First-principles data

1. PtCu4 (Immm), (001) surface, 13.2 Å film: r2SCAN meta-GGA electron work function 4.26 eV
2. LiNbO3-type LiTaO₃, (11-20) slab, 7.8 Å slab: DFT (PBE) ionisation energy 6.99 eV
3. MgPb (C2/m), (100) slab, 11.0 Å slab: DFT (PBEsol) specific surface energy 0.45 J/m²
4. CdMnTe₂ (P-3m1): PET-OMat-S (machine-learned potential) compression modulus 47 GPa [experiment: Cd0.5Mn0.5Te (alloy, zincblende, F-43m): bulk modulus 40 GPa (ultrasonic)]
5. purple plague (AuAl₂): PET-OMAD-S (machine-learned potential) volume per atom 18.0 Å3/atom [experiment: volume 18.00 Å³/atom (diffraction)]
6. ordered In₀.₅Ga₀.₅N (Pmc2₁): DFT (PBEsol) unit-cell parameter a 3.335 angstrom, unit-cell parameter b 5.836 angstrom, unit-cell parameter c 5.444 angstrom, mass per unit volume 6.662 g/cm3, mean NN distance 1.997 angstrom, shortest interatomic contact 1.942 angstrom
7. ordered Cd₀.₅Hg₀.₅S (Pca2₁), (100) slab, 3.6 Å slab: DFT-LDA (remark: doubtful: it includes the strain energy of another functional's geometry) specific surface energy 0.41 J/m²
8. rock-salt LuSe (Fm-3m), (110) slab, 8.0 Å slab: PBE+D4 density of states within about 0.2 eV of the Fermi energy 0.568 states/eV per atom